Calculated properties

With DFT-r2SCAN, we obtain for YScAl2O6 (space group Pmn21) a calculated energy gap of 5.32 eV.
Calculations on a (10-14) slab of Pt9Y2La (space group R-3m, rhombohedral) with DFT-r2SCAN yield an E_vac − E_F of 3.68 eV.
Calculations on KSr2YPtZn3 (space group P-3m1) with r²SCAN+rVV10 yield an elongation of the equilibrium crystal habit of 1, a Wulff area fraction of the main facet family of 68 % and a weighted surface energy of the Wulff shape of 0.35 J m-2.
Calculations on Nb2CuO6 (space group P2_1/c, monoclinic) with DFT-HSE06 yield a magnetic moment of 0.00 μ_B/atom.
With r²SCANh, we obtain for Cd2Hg4Hf6Sc15B36 (space group C2/m, monoclinic) an enthalpy of formation of -0.86 eV atom⁻¹.
With DFT-r2SCAN, we obtain for Fe2Pt5 (space group C2/c) a shear modulus μ of 68 GPa and a modulus of elasticity in tension of 185 GPa.
Calculations on a (110) slab of B2 RhSc (space group Pm-3m, cubic) (sites: 2) with RPA, on RPBE's structures yield an adsorption energy of CO in the random phase approximation of -1.45 eV.
With DFT-r2SCAN, we obtain for a (113) slab of Ge2Si (space group P-42m, tetragonal) (remark: may be polar) an E_surf of 1.37 J m-2.
Calculations on WReCo2P2 (space group Pmn21) (compare: mixture) with BEEF-vdW against the same mixture relaxed again yield a formation energy from competing phases (BEEF-vdW) of 23 meV atom⁻¹.
Calculations on TcZnO3F3 (space group P2_1, monoclinic) with DFT-HSE06 yield a calculated smallest direct gap of 3.90 eV and a calculated E_g^SOC of 3.81 eV.
With DFT-r2SCAN, we obtain for Zr2HfC3 (space group Immm, orthorhombic) a density of 8.53 g/cc, an E_compound − E_competing phases of 4 meV atom⁻¹, an E_coh of 7.80 eV atom⁻¹ and a D(E_F) of 0.13 per eV per atom.
Calculations on V2CuO6 (space group P-1, triclinic) with r²SCAN+U+rVV10 yield an enthalpy of formation of -1.94 eV atom⁻¹.
Calculations on naquite (FeSi) with DFT-PBEsol yield a calculated smallest direct gap of 0.15 eV. In experiments on FeSi (P213), the smallest direct gap is 0.07 eV (cubic FeSi (B20), single crystal, 7 K, spectroscopic ellipsometry).
With r²SCAN+rVV10, we obtain for BiSbTeSe2 (space group R3m, rhombohedral) a bulk modulus of 34 GPa. As measured, BiSbTeSe2 (alloy, R-3m) has a bulk modulus of 46.5 GPa (high-pressure X-ray diffraction).
With DFT-PBEsol, we obtain for breithauptite (NiSb) (space group P63/mmc) a magnetic moment of 0.00 μ_B/atom.
Calculations on K2CoCr4O14·2H2O (space group P-1, triclinic) with r²SCAN+U yield a shear modulus μ of 12 GPa and a modulus of elasticity in tension of 30 GPa.